DFT results

Formula & Space group & Case & lab value & Functional & Remark & Result \\
\hline
Sr2ScNbO6 & C2/m & - & - & HISS & - & theoretical band gap 5.3 eV \\
InAl2N3 & P3m1 & +2% uniaxial strain along [0001] & - & PET-OMat-S (machine-learned potential) & - & volume 13 Å³/atom \\
O₆Sc₂SrTi & P3̄m1 & - & - & ωB97X & - & theoretical smallest direct gap 8.520 eV \\
BaLiSb & P4/nmm & - & - & DFT-LDA & doubtful: the gap is so narrow that the bands may be inverted & hole mass (harmonic mean over directions) 0.151 m_e \\
Fe₃MnTa₂ & R3̄m & - & - & MACE-MPA-0 (machine-learned potential) & - & shear modulus (Hill average) 59.54 GPa; Young's modulus (Hill average) 162.9 GPa; elastic constant C11 314.5 GPa; elastic constant C12 183.5 GPa; elastic constant C13 149.1 GPa; elastic constant C33 268.9 GPa \\
F₂H₅N & Imm2 & - & - & r²SCAN+D3(BJ) & - & lowest optical phonon at the zone centre (negative if imaginary) 106.3 cm⁻¹ \\
MgPb₃Se₂Te₂ & R3m & - & - & r²SCANh+SOC & - & volume 30 Å³/atom \\
GeSi3 & Cc & - & - & GGA-PBEsol & - & volume 19 Å³/atom \\
Cu₇Ti & Fm3̄m & - & - & WC & - & net magnetic moment 0.1 μB/atom \\
rutile SnO2 & P42/mnm & - & highest zone-centre phonon 773 cm⁻¹ (rutile (cassiterite), Raman) & r2SCAN meta-GGA & without LO-TO splitting & highest zone-center phonon frequency 764 cm-1 \\
HgCdSTe & R3m & - & - & DFT-LDA & - & formation energy -0.3 eV/atom \\
AtBiS & P2₁/m & +1.5% uniaxial strain along [100] & - & HSE06+D3(BJ) & - & theoretical band gap 1.8 eV \\